* Cs2AgBiBr6 (Fm-3m): PBE+D3 bulk modulus K 24 GPa; vs experiment: bulk modulus 27.3 GPa
* orthorhombic CsOH (Cmc21): PET-OMat (a learned potential that was trained on PBE), at its own relaxed structure and not DFT's cell volume per atom 19.8 Å³ per atom
* Fe2Mo3O8 (P63mc): PBE+U heat of formation -1.82 eV/atom
* orthorhombic GaTb4SbS9 (Aea2), on the r2SCAN structure: HSE (remark: 4f levels left out) calculated electronic band gap 3.13 eV; vs experiment: band gap 2.44 eV (orthorhombic)
* monoclinic Ta2K3AsSe11 (Cc): vdW-DF-cx cell length a 14.818 Å, lattice constant b 12.874 Å, c-axis lattice parameter 9.844 Å, ∠(a, c) 99.73 deg
* Laves phase Bi2Cs (Fd-3m): SCAN cell volume per atom 37.9 Å³ per atom
* layered perovskite RuSr2O4: HSEsol spin contribution to the Ru magnetic moment 0.98 μB
* monoclinic SnBa2CsS4Cl (P21/c): r²SCAN calculated Eg^dir 3.14 eV
* Ag: PBE0 cell length a 4.135 Å; vs experiment: a = 4.08 Å (photographic X-ray diffraction)
* Cu2NiSn (Fm-3m): B3LYP cell length a 6.146 Å; vs experiment: a = 5.92 Å (Cu2AlMn type (L21))
* rock-salt BaS: LAK cell volume per atom 33.9 Å³ per atom; vs experiment: volume 32.58 Å³/atom (diffraction)
* C15 ZrCo2 (Fd-3m): r2SCAN+rVV10 heat of formation -0.22 eV/atom; vs experiment: formation enthalpy -107 kJ/mol (298 K, direct synthesis calorimetry)
* alpha-GeS, on the r2SCAN+rVV10 structure: r2SCAN+rVV10 with independent particles and HSE06's gap, where absorption reaches 1 per μm calculated optical gap 2.37 eV; vs experiment: band gap 1.7 eV (approximate value)
* B2 RuHf (Pm-3m): GGA-PBE cell length a 3.248 Å; vs experiment: a = 3.233 Å (diffraction)
* delta-MoN (P63mc): GGA-PBEsol heat of formation -0.60 eV/atom; vs experiment: MoN (phase not stated): formation enthalpy -17 kcal/mol
* orthorhombic GaLaO3 (Pnma): GGA-PBE modulus of elasticity in shear (isotropic) 75.5 GPa, tensile modulus (isotropic) 195 GPa, orientation-averaged Poisson's ratio 0.290, C11 223 GPa, C12 101 GPa, C13 101 GPa
* alpha-CdSO4 (Pmn21): PET-OMat (a learned potential that was trained on PBE), at its own relaxed structure and not DFT's heat of formation -1.35 eV/atom; vs experiment: formation enthalpy -926.17 kJ/mol (298 K)
* tetragonal Ag2Lu (I4/mmm): PBE0 cell length a 3.652 Å, c-axis lattice parameter 9.267 Å; vs experiment: a = 3.628, c = 9.113 Å (MoSi2 type)
* BiSbTeSe2 (R3m): r2SCAN+D4 heat of formation -0.32 eV/atom
* WTe2 (Pmn21): PBE0 spin contribution to the W magnetic moment 0.00 μB
* chalcopyrite GaAgSe2: revPBE+D3 cell volume per atom 24.3 Å³ per atom; vs experiment: volume 24.42 Å³/atom (diffraction)
* KCl: rev-vdW-DF2 cell length a 6.261 Å; vs experiment: a = 6.29 Å (298 K)
* karrooite (Ti2MgO5) (Cmcm): revTPSS cell length a 3.754 Å, lattice constant b 9.752 Å, c-axis lattice parameter 10.035 Å; vs experiment: a = 3.739, b = 9.719, c = 10.016 Å (powder XRD, on the paper's own axes)
* hexagonal Hg3AsS4Br (P63mc): optB86b-vdW calculated Eg^dir 1.61 eV
* spinel Cr2MnS4 (Fd-3m): r2SCAN0 spin contribution to the Mn magnetic moment 4.36 μB, spin contribution to the Cr magnetic moment 2.95 μB; vs experiment: ordered moment 4.7 μB (powder, for Mn, 4.2 K, neutron diffraction), ordered moment 3 μB (powder, for Cr, 4.2 K, neutron diffraction)
* AlB2-type YB2 (P6/mmm): GGA-PBEsol heat of formation -0.63 eV/atom
* scheelite WCaO4: PBE+U modulus of elasticity in shear (isotropic) 31.8 GPa, tensile modulus (isotropic) 83.3 GPa, orientation-averaged Poisson's ratio 0.308, C11 130 GPa, C12 52.9 GPa, C13 43.5 GPa; vs experiment: shear modulus 37.23 GPa (tetragonal, 293 K, Hill average of measured adiabatic single-crystal elastic constants), Young's modulus 96 GPa, Poisson's ratio 0.29, C11 146 GPa (tetragonal, single crystal, 298 K), C12 61 GPa (scheelite, single crystal, 298 K), C13 50.4 GPa (single crystal, 293 K)
* orthorhombic SiSe2 (Ibam), on the r2SCAN+rVV10 structure: G0W0 from r2SCAN calculated Eg^dir 3.73 eV
* ilmenite NiTiO3 (R-3): r2SCAN0 spin contribution to the Ni magnetic moment 1.74 μB; vs experiment: ordered moment 2.2 μB (trigonal, for Ni, 4.2 K)
* orthorhombic Cr3C2: GGA-PBEsol net magnetization 0.00 μB/atom
* NaIn(TeO3)2 (Pbca): optB86b-vdW cell length a 8.152 Å, lattice constant b 13.675 Å, c-axis lattice parameter 10.776 Å; vs experiment: a = 8.265, b = 13.568, c = 10.673 Å (298 K, diffraction, on the paper's own axes)
* cubic IrCr3 (Pm-3n): optB88-vdW spin contribution to the Cr magnetic moment 1.04 μB